Computed values

According to GGA-PBEsol, a Lu dopant on an Y site in Cu2MgY2 (P4/mbm) (with 6.25% lutetium) has a density of states within about 0.4 eV of the Fermi energy of 0.879 states/eV per atom.
According to r²SCAN, As2MgO6 (P-31m) has a me* of 0.38 m₀.
According to r²SCAN, a Ni dopant on an Au site (8-fold site) in Au5Ca (P6/mmm) (on 1 of 30 sublattice sites) (remark: doubtful) has a substitution energy E_sub of 0.0 eV.
At the r²SCAN level, neutral Cr on the Co site in CoCrMnSi (F-43m) (calculated in a cell of 32 atoms) (remark: doubtful: the cell may not be fully relaxed) shows a mean radial displacement of the defect's first coordination shell (positive outward) of 0.049 Å and a maximum host-atom displacement Δr_max of 0.066 Å.
According to TPSS, Cu2CdHfS4 (Fmm2) has a computed band-gap energy of 1.2 eV.
At the GW (G₀W₀@r2SCAN) level, a Cd2MgO3(010) slab (Cc) (10.4 Å thick film) shows a computed smallest direct gap of 2.799 eV.
At the r²SCAN level, B3N6NaPb2Sr2 (Fmmm) (remark: doubtful: the cell and its end members may not have kept one structure) shows a ΔH_mix relative to NaSr4B3N6 (Im-3m) and NaPb4B3N6 (Im-3m) of -10.24 meV atom⁻¹.
According to GAM, an ultrathin sheet of AgCNO (P21/m) (layer count 1) (remark: doubtful: it includes the strain energy of another functional's geometry) has a heat of formation of -0.2 eV per atom.
At the r²SCAN level, the (010) surface of Ba2ThCu2S5 (C2/m) (6.1 Å film) shows a computed smallest direct gap of 0.575 eV.
At the rev-vdW-DF2 level, Ca substituting for La in La2Ir4CuP3 (P-4m2) (1 in 6) shows a density of states within about 0.4 eV of the Fermi energy of 0.385 states/eV per atom.
At the GGA-PBEsol level, CeO4Si (I41/amd) shows a cell volume per atom of 13 Å³/atom. Measurements on it find a volume of 12.49 Å³/atom (diffraction).
According to r²SCAN, a Ta dopant on a Ca site in fluorite CaF2 (on 1 of 8 sublattice sites) has a unit-cell edge length a of 5.414 Å, an average nearest-neighbor distance at the 8-coordinate dopant site of 2.297 Å and a volumetric strain based on volume per atom of -1.377 %.
According to r2SCAN+D3(BJ), an Al dopant on a Ti site in MgO8Ta2Ti (C2) (on 1 of 4 sublattice sites) has a net spin magnetisation per cell of 1 Bohr magnetons and a max. atomic spin moment ms of 0.195 Bohr magnetons.
According to r2SCAN+SOC, a Pb dopant on a Ga site (next to 3 Cu and 3 Ni) in CuGa2Ni3Zr2 (P3m1) (on 1 of 8 sublattice sites) has a density of states within about 0.4 eV of the Fermi energy of 0.521 states/eV per atom.
At the HSE level, a Pd2SnY(110) slab (Fm-3m) (7.1 Å thick film) shows an electron work function of 3.6 eV.
At the GGA-PBEsol level, the (001) surface of Ti2NbCN2 (I4/mmm) (12.8 Å film) shows a surface energy σ of 1.5 J/m^2.
According to r2SCAN+D3(BJ)-ATM, a Cu dopant on a Zn site in O4V2Zn (I41/amd) (on 1 of 4 sublattice sites) (remark: not the ground state) has a density of states within about 0.4 eV of the Fermi energy of 0.499 states/eV per atom, a DOS spin polarization near EF of 99.54 %, a net spin magnetisation per cell of 15 Bohr magnetons and a max. atomic spin moment ms of 1.561 Bohr magnetons.
At the r²SCAN level, Fe4Ni5Pt4 (P-1) shows a density of states within about 0.4 eV of the Fermi energy of 0.596 states/eV per atom, a DOS spin polarization near EF of -55.25 % and a max. atomic spin moment ms of 3.306 Bohr magnetons.
According to GGA-PBEsol, a Ge dopant on a Bi site in a sheet of BiCuZn (on 1 of 8 sublattice sites) has a density of states within about 0.4 eV of the Fermi energy of 0.280 states/eV per atom.
According to PET-OMat-S (machine-learned potential), Mo3Ta2Ti (P4/mmm) has a modulus of rigidity (Hill average) of 29.12 GPa, a VRH-averaged elastic modulus E of 83.27 GPa, an elastic modulus C11 of 294.0 GPa, an elastic modulus C12 of 150.7 GPa, an elastic modulus C13 of 150.8 GPa and an elastic modulus C33 of 287.7 GPa.
According to GGA-PBEsol, AuBaNiSn2 (P4/nmm) has an elastic modulus C44 of 26.55 GPa, a Poisson's ratio from the Hill-averaged bulk and shear moduli of 0.334, a longitudinal wave velocity of the polycrystalline aggregate of 3.543 km/s, a polycrystalline shear wave velocity of 1.768 km/s and an elastic Debye temperature θD of 207.4 K.
At the GGA-PBEsol level, a BC3Sc3(110) slab (P4/mmm) (4.7 Å thick film) shows a surface energy σ of 1.3 J/m^2.
At the GGA-PBEsol level, a neutral Ni vacancy in CoNiP2Sr (I-4m2) (calculated in a cell of 25 atoms) shows a density of states within about 0.4 eV of the Fermi energy of 0.767 states/eV per atom, a net spin magnetisation per cell of 0.000 Bohr magnetons and a max. atomic spin moment ms of 0.000 Bohr magnetons.
At the HSE level, a GaRu4Y5(110) slab (P4/mmm) (9.6 Å thick film) (remark: doubtful: it includes the strain energy of another functional's geometry) shows a surface energy σ of 1.6 J/m^2.
At the HSE12s level, BaGa2Ge2 (I4/mmm) shows a density of states within about 0.2 eV of the Fermi energy of 0.297 states/eV per atom.
At the r2SCAN+rVV10 level, Co substituting for Rh in C15 LaRh2 (Fd-3m) (1 in 16) shows a density of states within about 0.4 eV of the Fermi energy of 0.710 states/eV per atom.
At the MACE-MPA-0 (machine-learned potential) level, Ir substituting for Rh in SrRhPF (P4/nmm) (1 in 8) shows a substitution energy E_sub of 0.2 eV.
At the HSE level, a neutral Te self-interstitial in MgMnO6Te (P312) (calculated in a cell of 27 atoms) (remark: not the ground state) shows a computed widest gap in the density of states around EF of 0.603 eV, a computed HOMO-LUMO energy gap ΔEHL of 0.552 eV, a net spin magnetisation per cell of 7 Bohr magnetons and a max. atomic spin moment ms of 2.554 Bohr magnetons.
At the LDA (VWN) level, a Si dopant on a Pt site in L12 MnPt3 (Pm-3m) (on 1 of 24 sublattice sites) shows a DOS spin polarization near EF of 44.47 %, a net spin magnetisation per cell of 33.6 Bohr magnetons and a max. atomic spin moment ms of 3.688 Bohr magnetons.
At the HSE level, a neutral Cd-on-Sn antisite (site 2 of 2) in PbCdSn2Se4 (P2/m) (32-atom cell) shows a computed widest gap in the density of states around EF of 0.440 eV and a computed HOMO-LUMO energy gap ΔEHL of 0.440 eV.
According to WC, a (010) film of Y2CuTe (about 11 Å thick (on the ordered crystal's own axes), with Se for the outermost Te) has a density of states within about 0.2 eV of the Fermi energy of 0.727 states/eV per atom.
According to PET-MAD-S 1.6 (machine-learned potential), neutral Mo on the Ge site (next to 2 Ge, 1 Mo and 5 Pd) in Ge3MoPd2 (Pmc21) (supercell size: 24 atoms, reference: pure elements) has an E_form of 2.5 eV.